Sb8Te3Se9 (Pm), -0.5% uniaxial strain along [010] by PET-OMat-S+D3(BJ) (machine-learned potential) → average volume per atom 27.8 Å³ per atom
NbZrO4 (P-4m2) by MACE-MPA-0 (machine-learned potential) → average volume per atom 11.3 Å³ per atom
Nb2Ir3Co3 (P-4m2) by MACE-MPA-0 (machine-learned potential) → average volume per atom 13.8 Å³ per atom
ordered Si0.5Sn0.5 (R-3m) by GFN1-xTB (tight binding) → average volume per atom 27.3 Å³ per atom
SrZrO3 (Pm-3m), at 20 GPa by PET-OMat-S (machine-learned potential) → average volume per atom 13.1 Å³ per atom [experiment: SrZrO3 (Pnma) at ambient pressure: volume 13.79 Å³/atom (diffraction)]
halite (sodium chloride) by PET-OMat-S (machine-learned potential) → average volume per atom 23.1 Å³ per atom [experiment: volume 22.42 Å³/atom (295 K, diffraction)]
TaNbSe3Te (P3m1) by LDA → average volume per atom 21.8 Å³ per atom
CuAlNBr (R3m) by vdW-DF-cx → average volume per atom 16.6 Å³ per atom
ordered Cd0.75Hg0.25Te (P-43m), at 4 GPa by LDA → average volume per atom 30.9 Å³ per atom
WMo2ReS8 (P3m1) by PBE+D3(BJ) → average volume per atom 17.2 Å³ per atom
ZrPtS4 (P2/m), +2.4% uniaxial strain along [010] by MACE-MPA-0+D3(BJ) (machine-learned potential) → average volume per atom 20.5 Å³ per atom
Co4HfZrSi4 (P4/mmm), +1.2% uniaxial strain along [110] by PET-OMat-S (machine-learned potential) → average volume per atom 13.5 Å³ per atom
YSc4InN6 (C2) by SevenNet-l3i5 (machine-learned potential) → average volume per atom 12.4 Å³ per atom
anatase TiO2 (I41/amd), +3% biaxial strain in the (100) plane by r²SCAN → average volume per atom 11.8 Å³ per atom [experiment: unstrained TiO2 (I41/amd): volume 11.35 Å³/atom (298 K, diffraction)]
Pd3Cu (Cmmm), +0.8% biaxial strain in the (001) plane by GGA-PBE → average volume per atom 14.7 Å³ per atom
Ag2Bi2Se3S (Imm2) by PET-MAD-S 1.6 (machine-learned potential) → average volume per atom 24.4 Å³ per atom